Computed values

r²SCAN predicts that orthorhombic Li₃TaSe₂Te₂ (Cmm2) ([010] axis strained by +1.5%, remaining dimensions unchanged) (remark: without LO-TO splitting) has a highest optical phonon frequency at Γ of 374 cm⁻¹.
r2SCAN+D3(BJ) gives monoclinic ZrSe₃ (P2₁/m) (+2% [010] uniaxial strain) (remark: without LO-TO splitting) a highest optical phonon frequency at Γ of 303 cm⁻¹. Measurements on unstrained ZrSe3 (P21/m) find a highest zone-centre phonon of 302 cm⁻¹ (298 K, Ag mode, Raman).
PET-OMat-S (machine-learned potential) predicts that trigonal Cd₃Hg₃S₂Se₄ (P3m1) (remark: without LO-TO splitting) has a highest optical phonon frequency at Γ of 256 cm⁻¹.
MACE-MPA-0 (machine-learned potential) predicts that kagome FeGe (under biaxial strain of -3% in the (101̄0) plane) (remark: without LO-TO splitting) has a highest optical phonon frequency at Γ of 356 cm⁻¹. Experiment gives unstrained FeGe (cubic B20, P213) a highest zone-centre phonon of 290 cm⁻¹ (single crystal, far-infrared reflectivity).